- zinc-blende ZnTe: PBE (remark: without LO-TO splitting) top optical phonon 169 cm-1; vs experiment: highest zone-centre phonon = 176.8 cm⁻¹ (inelastic neutron scattering at room temperature)